DFT results

Q: What does r²SCAN give for Ga₅N₂PSb₂ [#160]?
A: The unit-cell edge length a is 3.777 Å, the cell parameter along the c axis is 47.65 Å, the ρ_calc is 5.511 g/cc, the average distance from each atom to its closest neighbor is 2.199 Å, the min. P–1NN distance is 2.330 Å and the distance from P to its farthest first-shell neighbor is 2.332 Å.

Q: What does r²SCAN give for Ga₅P₃As₂ [#5] ((010) biaxial strain, ε = -2%)?
A: The unit-cell edge length a is 12.13 Å, the cell parameter along the b axis is 5.626 Å, the cell parameter along the c axis is 8.575 Å, the ρ_calc is 4.745 g/cc, the average distance from each atom to its closest neighbor is 2.361 Å and the min. P–1NN distance is 2.345 Å.

Q: What does r²SCAN give for rutile MoO2 [P42/mnm] (+1.5% biaxial strain in the (110) plane)?
A: The unit-cell edge length a is 4.653 Å, the cell parameter along the c axis is 3.236 Å, the ρ_calc is 6.066 g/cc, the average distance from each atom to its closest neighbor is 2.011 Å, the min. Mo–1NN distance is 1.990 Å and the distance from Mo to its farthest first-shell neighbor is 2.072 Å.
In the lab, unstrained MoO2 (P21/c) shows a density of 6470 kg/m³ (298 K). In the lab, unstrained MoO2 (P42/mnm) shows a = 4.847, c = 2.814 Å (diffraction).

Task: estimate the r²SCAN result for LiHg₂InSe₂S₂ [#81] ((001) biaxial strain, ε = +2%).
Answer: unit-cell edge length a 6.033 Å, cell parameter along the c axis 11.55 Å, ρ_calc 5.887 g/cc, average distance from each atom to its closest neighbor 2.522 Å, min. In–1NN distance 2.497 Å and distance from In to its farthest first-shell neighbor 2.598 Å

Task: estimate the PBEsol result for Li₅PS₄Cl₂ [#38] (uniaxial [010] strain of -4.5%).
Answer: unit-cell edge length a 7.213 Å, cell parameter along the b axis 9.804 Å, cell parameter along the c axis 6.013 Å, ρ_calc 2.068 g/cc, average distance from each atom to its closest neighbor 2.215 Å and min. P–1NN distance 2.050 Å

Task: estimate the r²SCAN result for Y2Zn17 [R-3m] (-1.2% biaxial strain in the (0001) plane).
Answer: unit-cell edge length a 8.760 Å, cell parameter along the c axis 13.03 Å, ρ_calc 7.418 g/cc, average distance from each atom to its closest neighbor 2.587 Å, min. Zn–1NN distance 2.492 Å and distance from Zn to its farthest first-shell neighbor 3.096 Å
Experimentally, unstrained Y2Zn17 (R-3m) has a = 8.972, c = 13.141 Å (diffraction).

Task: estimate the r²SCAN result for CdNb₂O₆ [#12] ((001) biaxial strain, ε = -3.6%).
Answer: unit-cell edge length a 9.635 Å, cell parameter along the b axis 3.650 Å, cell parameter along the c axis 7.226 Å, ρ_calc 5.611 g/cc, average distance from each atom to its closest neighbor 1.896 Å and min. Cd–1NN distance 2.276 Å
When unstrained CdNb2O6 (Pbcn) is measured, the density is 5.93 g/cm³ (single crystal, 290 K).

Q: What does r²SCAN give for BaPdSn₂ [#63]?
A: The unit-cell edge length a is 4.463 Å, the cell parameter along the b axis is 12.88 Å, the cell parameter along the c axis is 7.744 Å, the ρ_calc is 7.183 g/cc, the average distance from each atom to its closest neighbor is 2.958 Å and the minimum nearest-neighbour distance for Pd is 2.777 Å.

Task: estimate the r²SCAN result for Nb2SeS [Cm] (-1% biaxial strain in the (001) plane).
Answer: unit-cell edge length a 6.659 Å, cell parameter along the b axis 6.739 Å, cell parameter along the c axis 12.28 Å, ρ_calc 7.433 g/cc, average distance from each atom to its closest neighbor 2.535 Å and min. Se–1NN distance 2.544 Å

Task: estimate the r²SCAN result for V₂MoO₈ [#35] ((010) biaxial strain, ε = +1%).
Answer: unit-cell edge length a 3.692 Å, cell parameter along the b axis 19.11 Å, cell parameter along the c axis 4.113 Å, ρ_calc 3.730 g/cc, average distance from each atom to its closest neighbor 1.732 Å and min. V–1NN distance 1.597 Å
Measurements on V2MoO8 (Cmm2) find a = 3.62, b = 19.4, c = 4.13 Å (diffraction, on the paper's own axes).

Q: What does r2SCAN+D3(BJ) give for C4H5N3O5 [P-1] (-1.2% biaxial strain in the (001) plane)?
A: The unit-cell edge length a is 6.099 Å, the cell parameter along the b axis is 6.759 Å, the cell parameter along the c axis is 8.266 Å, the ρ_calc is 1.844 g/cc, the average distance from each atom to its closest neighbor is 1.137 Å and the min. N–1NN distance is 1.031 Å.
Measurements on C4H5N3O5 (P-1) find a = 6.302, b = 6.923, c = 8.233 Å (single crystal, 170 K, single-crystal X-ray diffraction, on the paper's own axes).

Task: estimate the PBEsol result for HfNiSi3 [P2/m].
Answer: unit-cell edge length a 3.863 Å, cell parameter along the b axis 3.744 Å, cell parameter along the c axis 10.25 Å, ρ_calc 7.334 g/cc, average distance from each atom to its closest neighbor 2.310 Å and lattice parameter β (conventional cell) 100.9 deg

Q: What does r²SCAN give for Nb3MoC2N2 [P3m1]?
A: The unit-cell edge length a is 2.994 Å, the cell parameter along the c axis is 11.02 Å, the ρ_calc is 8.280 g/cc and the average distance from each atom to its closest neighbor is 2.180 Å.

Task: estimate the r²SCAN result for Ta5Rh [C2/m].
Answer: unit-cell edge length a 10.28 Å, cell parameter along the b axis 3.303 Å, cell parameter along the c axis 6.443 Å, ρ_calc 16.16 g/cc, average distance from each atom to its closest neighbor 2.800 Å and lattice parameter β (conventional cell) 108.9 deg

Q: What does HSE06+D3 give for CO₂ [#205] (at 1 GPa)?
A: The unit-cell edge length a is 5.486 Å, the ρ_calc is 1.770 g/cc, the average distance from each atom to its closest neighbor is 1.161 Å, the min. O–1NN distance is 1.161 Å, the distance from O to its farthest first-shell neighbor is 1.161 Å and the (V − V0)/V0 is -9.962 %.
As measured, CO2 (cP12, Pa-3) at ambient pressure has a = 5.57 Å. As measured, CO2 (cubic, Pa-3) at ambient pressure has a density of 1.56 g/cm³ (194 K).

Q: What does r²SCAN give for AgIn₃P₂Se₂ [#115]?
A: The unit-cell edge length a is 4.192 Å, the cell parameter along the c axis is 12.23 Å, the ρ_calc is 5.194 g/cc and the average distance from each atom to its closest neighbor is 2.583 Å.

Task: estimate the PBEsol result for SrWO4 [P2/c] (-1.5% uniaxial strain along [001]).
Answer: unit-cell edge length a 5.433 Å, cell parameter along the b axis 5.841 Å, cell parameter along the c axis 5.250 Å, ρ_calc 6.711 g/cc, average distance from each atom to its closest neighbor 1.943 Å and min. O–1NN distance 1.793 Å
As measured, unstrained SrWO4 (scheelite, I41/a) has a density of 6.35 g/cm³ (calculated from X-ray cell).

Task: estimate the r²SCAN result for Pb₄SnS₂Se₃ [#166] ((0001) biaxial strain, ε = -2%).
Answer: unit-cell edge length a 4.203 Å, cell parameter along the c axis 53.61 Å, ρ_calc 7.582 g/cc, average distance from each atom to its closest neighbor 2.990 Å, min. Pb–1NN distance 2.977 Å and distance from Pb to its farthest first-shell neighbor 3.065 Å

Q: What does r²SCAN give for Cu₂SnSiP₄ [#5]?
A: The unit-cell edge length a is 7.599 Å, the cell parameter along the b axis is 10.68 Å, the cell parameter along the c axis is 5.369 Å, the ρ_calc is 4.282 g/cc and the average distance from each atom to its closest neighbor is 2.292 Å.

Q: What does HSE06+D3 give for C₆H₁₀Cl₄N₄Sn [#2] (at 2 GPa)?
A: The unit-cell edge length a is 6.925 Å, the cell parameter along the b axis is 6.989 Å, the cell parameter along the c axis is 7.237 Å, the ρ_calc is 2.171 g/cc, the average distance from each atom to its closest neighbor is 1.280 Å and the min. H–1NN distance is 1.037 Å.

Task: estimate the HSE06 result for Li₂AgAsSeS₃ [#8] ((100) biaxial strain, ε = -2.4%).
Answer: unit-cell edge length a 8.165 Å, cell parameter along the b axis 7.888 Å, cell parameter along the c axis 6.477 Å, ρ_calc 3.662 g/cc, average distance from each atom to its closest neighbor 2.286 Å and min. Ag–1NN distance 2.568 Å

Q: What does PBEsol give for NpCu₄Al₈ [#139]?
A: The unit-cell edge length a is 8.739 Å, the cell parameter along the c axis is 5.054 Å, the ρ_calc is 6.085 g/cc, the average distance from each atom to its closest neighbor is 2.609 Å, the min. Np–1NN distance is 3.019 Å and the distance from Np to its farthest first-shell neighbor is 3.338 Å.

Q: What does r²SCAN give for Sr₂CuF₆ [#64] (uniaxial [100] strain of -1%)?
A: The unit-cell edge length a is 16.27 Å, the cell parameter along the b axis is 5.742 Å, the cell parameter along the c axis is 5.738 Å, the ρ_calc is 4.372 g/cc, the average distance from each atom to its closest neighbor is 2.145 Å and the min. Cu–1NN distance is 1.890 Å.
As measured, Sr2CuF6 (Cmce) has a = 16.446, b = 5.708, c = 5.708 Å (diffraction, on the paper's own axes). As measured, unstrained Sr2CuF6 (P-4b2) has a density of 4.36 g/cm³ (X-ray density, X-ray powder diffraction).

Task: estimate the PBEsol result for FePt₆Ni [#123] ((001) biaxial strain, ε = -1%).
Answer: unit-cell edge length a 3.802 Å, cell parameter along the c axis 7.742 Å, ρ_calc 19.07 g/cc, average distance from each atom to its closest neighbor 2.688 Å, min. Fe–1NN distance 2.688 Å and distance from Fe to its farthest first-shell neighbor 2.710 Å

Task: estimate the PBEsol result for Fe₂YO [#74] (uniaxial [010] strain of -1%).
Answer: unit-cell edge length a 4.885 Å, cell parameter along the b axis 6.916 Å, cell parameter along the c axis 6.557 Å, ρ_calc 6.494 g/cc, average distance from each atom to its closest neighbor 1.992 Å and min. O–1NN distance 1.735 Å

Q: What does rev-vdW-DF2 give for 6R-TaSe₂ [#160]?
A: The unit-cell edge length a is 3.460 Å, the cell parameter along the c axis is 37.72 Å, the ρ_calc is 8.634 g/cc and the average distance from each atom to its closest neighbor is 2.604 Å.
As measured, it has a = 3.455 Å (6R). As measured, TaSe2 (α) has a density of 8.6 g/cm³.

Task: estimate the PBEsol result for MgCd2ZnSe4 [P-42m].
Answer: unit-cell edge length a 5.944 Å, cell parameter along the c axis 5.921 Å, ρ_calc 5.003 g/cc and average distance from each atom to its closest neighbor 2.516 Å

Q: What does r²SCAN give for Zr₂Ni₂GeSb [#122]?
A: The unit-cell edge length a is 5.998 Å, the cell parameter along the c axis is 11.95 Å, the ρ_calc is 7.638 g/cc and the average distance from each atom to its closest neighbor is 2.556 Å.

Q: What does r²SCAN give for HfTaGaC [#164]?
A: The unit-cell edge length a is 3.193 Å, the cell parameter along the c axis is 13.71 Å, the ρ_calc is 12.10 g/cc and the average distance from each atom to its closest neighbor is 2.371 Å.

Task: estimate the PBEsol result for SmTi₂AlN [#123] (at 4.5 GPa).
Answer: unit-cell edge length a 4.134 Å, cell parameter along the c axis 4.635 Å, ρ_calc 6.020 g/cc, average distance from each atom to its closest neighbor 2.288 Å, min. Sm–1NN distance 2.317 Å and distance from Sm to its farthest first-shell neighbor 2.317 Å

Task: estimate the r²SCAN result for NiRh₂Al₃ [#164].
Answer: unit-cell edge length a 4.167 Å, cell parameter along the c axis 5.119 Å, ρ_calc 7.451 g/cc and average distance from each atom to its closest neighbor 2.531 Å

Task: estimate the r²SCAN result for TaRh₅ [#65] ((010) biaxial strain, ε = +1%).
Answer: unit-cell edge length a 3.888 Å, cell parameter along the b axis 11.39 Å, cell parameter along the c axis 3.901 Å, ρ_calc 13.37 g/cc, average distance from each atom to its closest neighbor 2.692 Å and min. Rh–1NN distance 2.685 Å